DFT results

Formula & Symmetry & Case & experiment & Functional & Remark & Result \\
\hline
BGa$_{2}$InN$_{4}$ & No. 8 & - & - & DFT (r2SCAN) & - & calculated smallest direct gap 1.596 eV \\
O$_{8}$Ti$_{2}$VW & No. 21 & +1.2% uniaxial deformation along [010] & - & DFT (PBEsol) & - & volume 11.4 Å³/atom \\
InN$_{3}$Sc$_{2}$ & No. 164 & - & - & LAK & - & calculated smallest direct gap 2.673 eV \\
FeNbO$_{6}$Pb$_{2}$ & No. 123 & (001) biaxial strain, ε = +1.2% & - & DFT (PBE) & not the ground state & volume 13.2 Å³/atom \\
Ga2AsBi & P-4m2 & -0.75% biaxial strain in the (110) plane & - & DFT (PBEsol) & - & calculated band gap 0.00 eV \\
ThCr2Si2-type As$_{2}$BaPd$_{2}$ & No. 139 & - & - & vdW-DF & - & density of states within about 0.2 eV of the Fermi level 0.485 states/eV per atom \\
NTi & No. 225 & cell parameters taken from HfN & - & DFT (r2SCAN) & - & density of states within about 0.2 eV of the Fermi level 0.549 states/eV per atom; mean Fermi velocity 5.766 10⁵ m/s \\
B$_{2}$HgO$_{6}$Sr$_{2}$ & No. 166 & (0001) biaxial strain, ε = -3% & - & DFT (PBEsol) & - & mean electron mass 0.38 m_e \\
Sn2PbSi & P3m1 & - & - & DFT (PBE) & - & lowest optical phonon at the zone centre (negative if imaginary) 23.17 cm⁻¹ \\
alpha-AlH$_{3}$ & - & (10-10) biaxial strain, ε = -2.25% & - & DFT (PBEsol) & - & lowest optical phonon at the zone centre (negative if imaginary) 288.3 cm⁻¹; mean electronic relative permittivity 5.176; long-wavelength refractive index (mean over directions) 2.275 \\
AsIn$_{3}$Sb$_{2}$ & No. 139 & (001) biaxial strain, ε = -3% & - & DFT (PBE) & - & volume 26.2 Å³/atom \\
HfSSe & P3m1 & -0.5% biaxial strain in the (0001) plane & - & PBE+D3(BJ) & - & calculated band gap 0.46 eV \\
C$_{2}$HfTa & No. 187 & - & - & DFT (PBE) & - & energy of formation -0.62 eV/atom \\
hexagonal BN & - & (0001) biaxial strain, ε = -2% & BN (hexagonal layered, P63/mmc): smallest direct gap 6.36 eV (film, 300 K, photocurrent excitation spectroscopy) & GLLB-SC & - & calculated smallest direct gap 6.572 eV \\
ThMn12-type Be$_{12}$Ti & - & - & - & DFT (LDA) & - & density of states within about 0.4 eV of the Fermi level 0.222 states/eV per atom \\
HfO$_{6}$Ta$_{2}$ & No. 164 & - & - & MACE-MPA-0 (machine-learned potential) & doubtful: it relaxed to a cell whose proportions differ from the given one's by over 8% & bulk modulus 293 GPa \\
MgO & F-43m & - & - & rigid-ion Morse (force field) & - & energy relative to the R-3m structure 104.7 meV/atom \\
sederholmite (NiSe) & - & - & NiSe (phase not stated): formation enthalpy -14.1 kcal/mol (298 K) & optB88-vdW & - & energy of formation -0.25 eV/atom \\
AuO$_{2}$Sb & No. 166 & - & - & PET-OMat-S (machine-learned potential) & without LO-TO splitting & top optical phonon 557 cm-1 \\
Br$_{6}$Cs$_{2}$SrZn & No. 87 & - & - & PET-OMat-S+D3(BJ) (machine-learned potential) & - & lowest optical phonon at the zone centre (negative if imaginary) 22.31 cm⁻¹ \\
ScGa2AlO6 & R3 & -1.5% biaxial strain in the (0001) plane & - & DFT (PBE) & - & mean in-plane stress, positive in tension -6.702 GPa \\
zinc-blende AsGa & - & - & Knoop hardness 750 kgf/mm² (cubic, 298 K), longitudinal speed of sound 5.24 km/s, transverse speed of sound 3.35 km/s (single crystal, 300 K, piezoelectrically active shear mode), Debye temperature 344 K (cubic) & DFT (PBE) & - & Vickers hardness (empirical estimate) 6.000 GPa; longitudinal speed of sound in a polycrystal 4.805 km/s; transverse speed of sound in a polycrystal 2.817 km/s; elastic Debye temperature 322.4 K \\
Al$_{4}$As$_{3}$Sb & No. 160 & under 8 GPa & - & DFT (PBE) & - & mean electron mass 0.31 m_e \\
InN$_{5}$Sc$_{3}$Y & No. 8 & - & - & DFT (PBEsol) & - & lattice constant a 10.78 Å; lattice constant b 3.255 Å; lattice constant c 7.929 Å; density 5.605 g/cm³; mean distance to the nearest neighbour 2.244 Å; β of the conventional cell 119.5 ° \\